First-principles data

BaGeN2 (Cmce), carriers: electrons
functional: HSE06 with spin-orbit coupling where it matters, over all directions
electron band mass: 0.35 m_0

ilmenite-type calcium metaplumbate
functional: HSE06 hybrid DFT
calculated min. direct gap: 3.06 eV
calculated E_gap with SO coupling: 2.84 eV

VReTe2O12 (P21)
functional: r2SCAN+rVV10
V/N: 12.5 Å³ per atom

BrInPb2Te2 (Cmcm, No. 63)
functional: HSE06 hybrid DFT
calculated min. direct gap: 0.52 eV

Na2ZnSe2 (sodium zinc selenide) (Ibam, No. 72)
functional: r2SCAN+rVV10
calculated bandgap: 2.54 eV
lab value: band gap = 2.9 eV (powder, diffuse reflectance)

As2Ca10S7 (P2_1/c, No. 14)
functional: r2SCANh
magnetic moment per atom: 0.00 μB/atom

LiYAu4 intermetallic (F-43m, No. 216)
functional: DFT-LDA
V/N: 18.6 Å³ per atom

Ni2RhP (nickel rhodium phosphide) (Cmcm, No. 63)
functional: r2SCAN meta-GGA
calculated bandgap: 0.00 eV

B8Hg9Pr4Rh12Ru3 (P-62m, No. 189)
functional: r2SCAN meta-GGA
remark: 4f levels left out
calculated bandgap: 0.00 eV

MnCoNi3Pt4 intermetallic (Cm, No. 8)
functional: r2SCAN meta-GGA
formation enthalpy: -0.18 eV atom⁻¹

CsScSe2 (R-3m)
functional: r2SCAN+rVV10
formation enthalpy: -1.86 eV atom⁻¹

CsTa14W2Si16N40 (C2)
functional: r2SCAN meta-GGA
mass density: 7.08 g cm⁻³
energy relative to competing phases: 36 meV/atom
cohesive energy (E_coh): 6.63 eV atom⁻¹
density of states at the Fermi level: 0.14 per eV per atom

BiLaO6SrZn (P2_1, No. 4), substitutional lithium on the zinc site
functional: the study of a defect (r2SCAN, against HSE06's band edges)
dopant E_form (mid-gap Fermi level): 0.67 eV

Ta11Se2S3 (C2/m)
functional: r2SCAN+rVV10
mass density: 13.24 g cm⁻³
energy relative to competing phases: 78 meV/atom
cohesive energy (E_coh): 7.19 eV atom⁻¹
density of states at the Fermi level: 0.44 per eV per atom

gadolinium oxide (P2_1/m, No. 11)
functional: a learned potential, on slabs that it relaxed and DFT didn't
area-weighted surface energy of the Wulff shape (MLIP-relaxed slabs, no DFT relaxation): 1.09 J/m2
surface area share of the dominant form in the equilibrium morphology (slabs relaxed by ML potential, not DFT): 43 %
flatness of the Wulff polyhedron based on surface slabs relaxed only with a machine-learned force field: 1.78
Wulff shape elongation (MLIP-relaxed slabs, no DFT relaxation): 1.01
ECS sphericity from MLFF-relaxed slabs without DFT relaxation: 0.87

Ac2GaAlO6 (Fm-3m), (210) surface
functional: r2SCAN meta-GGA
ionisation energy: 5.26 eV

Ba2SiS4 (P21/m), K on Ba's site
functional: the study of a defect (r2SCAN+rVV10, against HSE06's band edges, with one trapped carrier's self-interaction removed)
E_f(defect) at E_F = (E_V + E_C)/2 for the most favorable chemical potentials: -0.61 eV

RaMgCl4 (radium magnesium chloride) (I4_1/a, No. 88)
functional: r2SCAN+rVV10
magnetic moment per atom: 0.00 μB/atom

Lu15Co16Ni17 intermetallic (F-43m, No. 216)
functional: r2SCAN meta-GGA
V/N: 14.4 Å³ per atom

Ni3SiBi2 (P63/mmc)
functional: r2SCAN meta-GGA
V/N: 18.2 Å³ per atom

As2CaCd2Se2Sr2 (R-3m, No. 166)
functional: DD-RSH-CAM with spin-orbit coupling
calculated DD-RSH-CAM minimum direct gap minus fundamental gap: 0.02 eV

MgMo2O6 (magnesium molybdenum oxide) (P4_2/mnm, No. 136)
functional: HSE06 hybrid DFT
calculated min. direct gap: 2.46 eV

SnSO4 (Pnma)
functional: HSE06 hybrid DFT
magnetic moment per atom: 0.00 μB/atom

Lu3Pd4 intermetallic (I4/mmm, No. 139)
functional: r2SCAN+rVV10
V/N: 18.8 Å³ per atom